Simulation summary

At the HSE06 level, FeCd$_2$Ag [#123] (+2% (001) biaxial strain) shows a computed E$_{gap}$ of 0.0 eV.

At the HSE06 level, LiHg$_2$BSe$_4$ [#82] shows a computed E$_{gap}$ of 1.6 eV.

According to MN12-SX, CuNb$_2$Sb$_3$ [#115] (uniaxial [001] strain of +1.5%, laterally clamped) has a computed E$_{gap}$ of 0.0 eV.

At the SCAN level, BaSr$_2$HfSn$_2$O$_9$ [#156] shows a computed E$_{gap}$ of 3.5 eV.

At the HSE12 level, HfZr$_3$C$_2$N$_2$ [#47] shows a computed E$_{gap}$ of 0.0 eV.

At the mTASK level, In$_2$GaAlO$_6$ [#187] ((0001) biaxial strain, ε$_∥$ = +2.4%, ε$_⊥$ = 0) shows a computed E$_{gap}$ of 3.2 eV.

According to HSE12, BaBi$_2$S$_4$ [#166] has a computed E$_{gap}$ of 1.9 eV.

According to LAK, TiGeSi [#123] (in the WGeSi lattice) has a computed E$_{gap}$ of 0.0 eV.

According to HSE06, TaB3 [C2/m] (on the lattice of VB3) has a computed E$_{gap}$ of 0.0 eV.

According to HSE06, InSnBr3 [C2/m] has a computed E$_{gap}$ of 2.5 eV.

At the TASK level, YInN2 [Pmn21] shows a computed E$_{gap}$ of 2.2 eV.

According to OFR2, NbNi$_2$Si$_2$ [#139] has a computed E$_{gap}$ of 0.0 eV.

According to HSE06, ScAlN2 [C2/m] has a computed E$_{gap}$ of 2.7 eV.

According to PBEsol+DMFT, WNi2Au [P4/mmm] (on the lattice of WNi2Cu) has a computed E$_{gap}$ of 0.0 eV.

At the AM05 level, InGaTe [P3m1] (+2% uniaxial strain along [0001]) shows a computed E$_{gap}$ of 0.0 eV.

At the r2SCAN level, AuLaO2 [R-3m] shows a computed E$_{gap}$ of 2.9 eV.

At the r2SCAN level, Sc3Cu2Zn3 [P-62m] (on the lattice of Sc3Pd2Zn3) shows a computed E$_{gap}$ of 0.0 eV.

According to HSE06, AlGa3P2AsSb [Pmm2] has a computed E$_{gap}$ of 1.2 eV.

At the MS2 level, InN shows a computed E$_{gap}$ of 0.0 eV. Experiment gives it a band gap of 0.7 eV (approximate).

According to N12-SX, In$_3$Pb [#221] has a computed E$_{gap}$ of 0.0 eV.

According to r2SCAN+D3(BJ), GeMo$_2$SiSb$_2$ [#115] has a computed E$_{gap}$ of 0.0 eV.

At the HSE06 level, Ag$_2$VPO$_6$ [#12] (pressure: 2 GPa) shows a computed E$_{gap}$ of 3.2 eV.

According to MN12-SX, Ba$_3$Fe$_2$PbO$_9$ [#164] (remark: not the ground state) has a computed E$_{gap}$ of 0.0 eV.

According to AM05+U, CaTi$_2$O$_5$ [#59] has a computed E$_{gap}$ of 3.8 eV.

At the PBEsol level, WO$_2$ [#225] (pressure: 10 GPa) shows a computed E$_{gap}$ of 0.0 eV.

At the AM05 level, La$_2$YSnN [#123] shows a computed E$_{gap}$ of 0.0 eV.

According to HSE06, NaAlHf$_2$O$_6$ [#146] has a computed E$_{gap}$ of 6.8 eV.

According to r2SCAN, PbMgSSe [#115] has a computed E$_{gap}$ of 1.2 eV.

According to PBEsol, RbKZn2P2 [P-3m1] has a computed E$_{gap}$ of 0.8 eV.

According to HSE06, TaNbPt2Au8 [C2/m] has a computed E$_{gap}$ of 0.0 eV.

According to HSEsol, BaGa$_2$H$_2$ [#164] has a computed E$_{gap}$ of 0.0 eV.

At the PBEsol level, hexagonal Ga2S3 [P61] shows a computed E$_{gap}$ of 1.7 eV. As measured, Ga2S3 (monoclinic, Cc) has a band gap of 3.05 eV (single crystal, 300 K, thermoreflectance).